In experiments on AlAs (F-43m), the volume is 22.67 Å³/atom (diffraction). Calculations on NiAs-type aluminium arsenide with DFT-PBEsol yield an average volume per atom of 18 Å³ per atom.
Calculations on ClSbSe in R3m with rev-vdW-DF2 yield a density ρ of 4.597 g cm⁻³, an average nearest-neighbor distance of 2.823 angstrom, a lattice parameter a of 3.991 angstrom, a cell length c of 18.56 angstrom and a mean distance d_avg of the 6 nearest atoms from the Sb site of 2.840 angstrom.
With DFT-r2SCAN, we obtain for CrSbF6 in R-3 a magnetic moment per atom of 0.4 μB/atom.
With DFT-r2SCAN, we obtain for niobium monophosphide (NbP) in Cmcm a density of states N(E) averaged over approximately EF ± 0.2 eV of 0.484 states/eV per atom and an average Fermi velocity of 4.780 10⁵ m/s.
Calculations on CaPd2Sb in R-3m with PET-OMAD-S (machine-learned potential) yield an incompressibility of 58 GPa.
With r2SCAN+rVV10, we obtain for Co2FeNPd in P4/mmm a magnetic moment per atom of 1.3 μB/atom.
With DFT-PBEsol, we obtain for AsCd2Ge2P3 in C2 an average volume per atom of 23 Å³ per atom.
With DFT-r2SCAN, we obtain for O8Sr6Zr in Fm-3m (+3% [111] uniaxial strain) an average volume per atom of 18 Å³ per atom.
With DFT-PBEsol, we obtain for Au2F8LiNa in C2/m (+3.6% (001) biaxial strain, out-of-plane dimension fixed) (remark: without LO-TO splitting) an ω_max(Γ) of 585 1/cm.
Calculations on CIn2OZr4 in P-3m1 with DFT-PBEsol yield an average volume per atom of 17 Å³ per atom.
With DFT-r2SCAN, we obtain for NaInCl4 in I-4 (remark: without LO-TO splitting) an ω_max(Γ) of 322 1/cm.
Calculations on BaSr2CoSi2O8 in P-3m1 with PBEsol+U yield an average volume per atom of 13 Å³ per atom.
With DFT-r2SCAN, we obtain for MgO2S2Zn3 in Pmm2 an average volume per atom of 13 Å³ per atom.
With DFT-r2SCAN, we obtain for OV2 in P-3m1 (in the unit cell of Ti2O) (remark: without LO-TO splitting) an ω_max(Γ) of 384 1/cm.
Calculations on HgMg4S5 in I-4m2 with AM05 yield a hole conductivity effective mass (directional harmonic mean) of 0.783 m_e.
As measured, AgInTe2 (chalcopyrite, I-42d) has a density of 6.12 g/cm³ (X-ray). Calculations on silver indium ditelluride (AgInTe2) in R3m with DFT-r2SCAN yield a lattice parameter a of 4.619 angstrom, a cell length c of 22.27 angstrom, a density ρ of 5.786 g cm⁻³ and an average nearest-neighbor distance of 2.774 angstrom.
With DFT-PBEsol, we obtain for Ir7Rh2 in P-31m an intrinsic resistivity at 300 K of 6 uOhm cm.
With DFT-HSE06, we obtain for Ba2KO5Sb in Immm (in the unit cell of KBa2BiO5) a theoretical band gap Eg of 3.7 eV.
With DFT-r2SCAN, we obtain for CdPb6Se7 in I4/mmm (remark: without LO-TO splitting) an ω_max(Γ) of 181 1/cm.
Calculations on CGaV2 MAX phase ((0001) biaxial strain, ε = -1.5%) with optB86b-vdW yield an average volume per atom of 12 Å³ per atom.
With DFT (LDA), we obtain for BeS4Zn3 in P-43m (-0.8% [001] uniaxial strain) an average volume per atom of 17 Å³ per atom.
Calculations on CuRbSe in P-6m2 with vdW-DF yield a C33 of 54.90 GPa, a C44 of 18.32 GPa, a νH of 0.239, a longitudinal sound speed in the polycrystalline material of 3.799 km s⁻¹, a vt (polycrystal) of 2.225 km s⁻¹ and a Debye characteristic temperature from elastic data of 239.1 K.
Calculations on O6Ra2SZn in Fm-3m with DFT (LDA) yield a density of states N(E) averaged over approximately EF ± 0.2 eV of 0.450 states/eV per atom.
Calculations on CaZn2Al in R-3m with DFT-r2SCAN yield a basal-plane ρλ of 10.74 10⁻¹⁶ Ω m² and a ρλ along the c-axis of 17.45 10⁻¹⁶ Ω m².